Computed values

crystal	symmetry	system	functional	result	observed
CuPt-ordered AlInP2	-	-3% (0001) biaxial strain	r2SCAN	lattice constant a 3.897 Å; lattice constant c 20.06 Å; density 3.848 g/cm³; mean distance to the nearest neighbour 2.386 Å; shortest distance from P to its first shell of neighbours 2.347 Å; longest distance from P to its first shell of neighbours 2.545 Å	-
L12 InAg3	-	-	r2SCAN	lattice constant a 4.188 Å; density 9.912 g/cm³; mean distance to the nearest neighbour 2.961 Å; mean distance from Ag to its 12 nearest neighbours 2.961 Å	a = 4.144 Å (diffraction)
orthorhombic CuRuY	Imma	-1% (001) biaxial strain	r2SCAN	lattice constant a 5.031 Å; lattice constant b 5.100 Å; lattice constant c 7.873 Å; density 8.336 g/cm³; mean distance to the nearest neighbour 2.686 Å; shortest distance from Ru to its first shell of neighbours 2.550 Å	-
tetragonal PbRh4Y4Si3	I4mm	-	r2SCAN	lattice constant a 5.880 Å; lattice constant c 13.82 Å; density 7.358 g/cm³; mean distance to the nearest neighbour 2.657 Å	-
orthorhombic Pd2LaLi2	Fmmm	-	r2SCAN	lattice constant a 5.580 Å; lattice constant b 5.560 Å; lattice constant c 12.64 Å; density 6.191 g/cm³; mean distance to the nearest neighbour 2.752 Å; mean distance from Li to its 8 nearest neighbours 2.726 Å	-
shandite-type In2Rh3S2	-	-	r2SCAN	lattice constant a 5.634 Å; lattice constant c 13.61 Å; density 8.023 g/cm³; mean distance to the nearest neighbour 2.435 Å	a = 5.588 Å (293 K, X-ray diffraction)
orthorhombic Mn4CaSrGe4	Cmmm	-	r2SCAN	lattice constant a 6.051 Å; lattice constant b 11.02 Å; lattice constant c 6.050 Å; density 5.253 g/cm³; mean distance to the nearest neighbour 2.712 Å	-
trigonal LaLi2NaSb2	P-3m1	-	r2SCAN	lattice constant a 4.726 Å; lattice constant c 7.637 Å; density 4.713 g/cm³; mean distance to the nearest neighbour 2.934 Å	-